First-principles data

## Li5BiO5 (C2/m)
DFT-LDA results
mean electron effective mass: 0.51 electron masses

## InNbO4 (P2/c)
r2SCAN meta-GGA results
volume: 12.1 Å³ per atom
experiment: volume = 11.96 Å³/atom (diffraction)

## LuCuBi2 (P4/nmm)
GGA-PBEsol results
volume: 23.1 Å³ per atom

## Hf2TiVO8 (Pmmn)
HSE06 hybrid DFT results
theoretical band gap: 2.30 eV

## FeOI (P2/c)
r2SCAN+rVV10 results
volume: 20.4 Å³ per atom

## Hf3SnS7Se (P3m1)
r2SCAN+D3(BJ) results
formation energy: -1.52 eV per atom

## Rb2SrCdP2 (P-4m2)
r2SCAN+D4+SOC results
mean electron effective mass: 0.17 electron masses

## Ti2CrN (R3m)
r2SCAN meta-GGA results
density of states within about 0.2 eV of the Fermi level: 0.772 states/eV per atom
mean Fermi velocity: 2.519 10⁵ m/s
spin polarisation near the Fermi level: 27.76 %
largest spin moment on one atom: 3.144 μB